DFT results

crystal; space group; case; method; remark; ionization potential [eV]; experiment
InAlCl6; -; sheet; BLYP; -; 7.6; -
Ca₂SiS₄ (calcium thiosilicate); Fddd, No. 70; (010)-oriented surface, 11.9 Å thick; DFT (PBEsol); -; 6.0; -
K2LaReN4; I-4; (100) surface, 9.1 Å film; DFT (r2SCAN); -; 4.4; -
BaCuSeF(100); P4/nmm, No. 129; 6.2 Å thick; hybrid DFT (HSE06); -; 3.8; BaCuSeF (P4/nmm): ionisation energy = 5.17 eV (film, XPS/UPS)
TeS₂ (tellurium disulfide); C2, No. 5; sheet, 1-layer-thick film; r2SCAN+D4; -; 5.9; -
HgZn2Se2Te; P3m1; (11-20) surface, 8.4 Å film; BLYP+D3; -; 5.2; -
FrCuO2; Cmcm; (100) surface, 5.5 Å film; DFT (r2SCAN); -; 3.1; -
Cu2InAlSe4; I-42m; (100) surface, 8.5 Å film; HSE12; -; 5.4; -
Co₂P₂O₇ (cobalt pyrophosphate); P2₁/c, No. 14; (010)-oriented surface, 4.8 Å thick; DFT (PBEsol); not the ground state; 5.8; -
Ga₂SSeTe(010); Cm, No. 8; 3.9 Å thick; MS1; -; 5.8; -
LiInSe₂ (lithium indium selenide); R-3m, No. 166; (10-10)-oriented surface, 5.6 Å thick; hybrid DFT (HSE06); -; 5.3; -
LaFI₂; -; yttrium incorporated on the lanthanum sublattice in a sheet, 1 out of 9; hybrid DFT (HSE06); -; 7.2; -
Cu2HgSiSSe3; Cm; (010) surface, 12.0 Å film; DFT (PBEsol); -; 5.4; -
Ba₂CdB₂O₆; -; (100) film, ~8 Å thick, outermost Ba replaced by Pb; EV93; -; 4.9; -
Hf4Se5Te3; Pm; sheet, 1 layer; TM; -; 5.0; -
MgCuAs; -; (11-20) film, film thickness ~8 Å, plane indexed on the ordered lattice, Cd replacing the outermost Mg atoms; HSEsol+SOC; -; 4.9; -
In₃Al₂NP₄(010); Cm, No. 8; 5.9 Å thick; hybrid DFT (HSE06); -; 5.8; -
CsAcSSe(11-20); R3m, No. 160; 6.7 Å thick; DFT (PBEsol); -; 3.9; -
Ca₂MgS₃(010); Immm, No. 71; 13.8 Å thick; r2SCAN+D3(BJ); -; 5.2; -
Cs2NaFeH6; P-3m1; (11-20) surface, 12.3 Å film; DFT (PBEsol); -; 2.3; -
Cs₄TlCl₅(110); I4, No. 79; 22.7 Å thick; N12; -; 4.8; -
Ba₄AsBr₅(100); Immm, No. 71; 9.7 Å thick; HSE03; -; 3.4; -
Rb₂H₂Te(010); C2/c, No. 15; 8.9 Å thick; hybrid DFT (HSE06); -; 4.0; -
Pb₅HgTe₆(010); C2/m, No. 12; 20.3 Å thick; DFT (PBEsol); -; 4.5; -